formula, symmetry, case, theory, remark, result, lab value
Ga2BAs2Sb, Imm2, -, PBEsol, doubtful, static permittivity 15, -
SrMgZn2H7F, Amm2, -, HSE06, -, highest zone-centre vibration of the computed cell 1631 cm⁻¹, -
cadmium mercury zinc telluride Cd2Hg2ZnTe5, Imm2, -, Stillinger-Weber (force field), -, volume 33 Å³ per atom, -
radium strontium bromide RaSrBr4, R-3m, +3% biaxial strain in the (0001) plane, HSE06, -, calculated smallest direct gap 5.441 eV, -
copper nickel zirconium oxide Cu2NiZrO4, P2/m, -, PBEsol+SOC, -, "hole mass (harmonic mean over directions) 1.210 m_e; largest spin moment on one atom 1.483 μB; largest orbital moment on one atom, in size 0.126 μB", -
Sr2AuSb, P4/mmm, -, TPSS, -, volume 31 Å³ per atom, -
Rb2InBiIBr5, P1, on the lattice of K2InBiIBr5, PBEsol, -, lowest optical phonon at the zone centre (negative if imaginary) 27.95 cm⁻¹, -
LaYPt2, Amm2, +1.6% biaxial strain in the (001) plane, MACE-MPA-0 (machine-learned potential), -, volume 24 Å³ per atom, -
GaAl3SeTe5, Pm, -, r²SCAN+rVV10, -, density 4.954 g/cm³; mean distance to the nearest neighbour 2.563 Å; lattice constant a 7.103 Å; lattice constant b 4.023 Å; lattice constant c 10.53 Å; β of the conventional cell 104.8 °, -
PtSbTe, Pmn2_1, -, PBEsol, -, bulk modulus 105 GPa, -
ScVO2Br2, Pmm2, -, LDA, -, net moment 0.3 μB per atom, -
iron zinc germanide Fe6ZnGe, P4/mmm, "+1.6% biaxial strain in the (001) plane, other dimensions held", SevenNet-0 (machine-learned potential), -, "energy relative to the unstrained cell 7.303 meV/atom; mean in-plane stress, positive in tension 5.757 GPa", -
titanium niobium molybdenum germanide Ti3NbMoGe3, P4mm, -, HSE06, -, calculated band gap 0.0 eV, -
intermetallic TiNbVW, F-43m, at 6 GPa, PBEsol, without LO-TO splitting, top optical phonon 255 cm⁻¹, -
CaMgZn2Cd, I-4m2, -, PBEsol, -, density of states within about 0.2 eV of the Fermi level 0.503 states/eV per atom; elastic constant C11 41.14 GPa; elastic constant C12 57.41 GPa; elastic constant C13 44.15 GPa; elastic constant C33 78.64 GPa; elastic constant C44 27.28 GPa, -
intermetallic TaW2Nb, C2/m, -, SevenNet-l3i5 (machine-learned potential), -, volume 17 Å³ per atom, -
Ag2B2Te2SSe, C2, -, PBEsol, -, volume 20 Å³ per atom, -
ZnBe4Se2Te3, I-4m2, -, PBEsol, -, elastic Debye temperature 332.2 K, -
Lu2Si2O7, C2/m, -, vdW-DF, -, calculated smallest direct gap 4.696 eV, "optical gap = 7.15 eV (10 K, exciton peak in synchrotron VUV luminescence excitation)"
NaGaSbH, P3m1, -, r2SCAN, -, hole mass (harmonic mean over directions) 0.155 m_e, -
intermetallic CaZnGa6, P4/mmm, -, HSE06, -, energy of formation -0.1 eV per atom, -
In2GaAl2N5, R3m, +2% uniaxial strain along [1-100], PBEsol, without LO-TO splitting, top optical phonon 804 cm⁻¹, -
intermetallic BeOsPb, I4mm, -, N12, -, lowest optical phonon at the zone centre (negative if imaginary) 69.20 cm⁻¹, -
intermetallic Y3Au2Zn, P4/mmm, -, BLYP, -, calculated band gap 0.0 eV, -